## sphalerite ZnSe
SevenNet-0 (machine-learned potential) results
average volume per atom: 23.6 Å³/atom
measured: volume 22.76 Å³/atom (diffraction)